Within r²SCAN, Ga4GeSb2Se (space group I-4) is found to have a ΔH_f of -0.3 eV per atom.
Cu3Te2Se (space group Imm2) was studied in r2SCAN+rVV10, where its elastic shear modulus equals 9 GPa and its elastic modulus (E) equals 26 GPa.
Within r²SCAN, the (112) surface of Fe2Ni9Cu (space group P4/mmm) is found to have a surface energy γ of 2.4 J/m².
Within r²SCAN, Li2Pt (space group P6/mmm) is found to have a volume of 13 Å³/atom. In experiments on it, the volume is 13.52 Å³/atom (diffraction).
Within r²SCAN, Ti2Ta3Mo4 (space group I4/mmm) is found to have a B_0 of 195 GPa.
CaAl2O4(010) surface (space group P2_1/c) was studied in r²SCAN, where its surface energy γ equals 1.5 J/m².
Within r2SCAN+rVV10, Fe3Al2Ge (space group P63/mmc) is found to have a volume of 13 Å³/atom.
Within r²SCAN, BaSn3 (space group P6_3/mmc) is found to have a mean formation energy of a set of vacancies of 0.55 eV.
BiSc3S6 (space group P2_1/m) was studied in r²SCAN, where its clamped-ion permittivity ε_∞ computed with the r2SCAN functional equals 9.28.
Within GGA-PBEsol, La2Cu2In (space group P4/mbm) is found to have a weighted surface energy of the Wulff shape of 1.021 J/m², a proportion of the equilibrium particle surface occupied by the dominant facet type of 40 %, a flatness of the equilibrium crystal shape of 1.07, a Wulff shape elongation of 1, an equilibrium crystal shape (ECS) sphericity Ψ of 0.95 and a formation energy of a 5-nanometer particle of -0.132 eV per atom.
Within the study of adsorption in HSE06+D4 (starting from r2SCAN's structures), Ag2HgGeTeS3(010) surface (space group Cm) is found to have an energy of adsorption of CO from the D4-corrected HSE06 hybrid functional of -0.43 eV.
A neutral nickel vacancy defect (Vac_Ni) in Zr4Ni3Ir (space group Pmm2) was studied in r²SCAN, where its change in total supercell magnetisation on introducing a vacancy equals 0.00 μ_B.